How well do first-principles methods describe W3Ni2N (P4132)?

Lattice constant a: calculated: r2SCAN 6.625 Å | experiment: 6.663 Å (powder X-ray diffraction)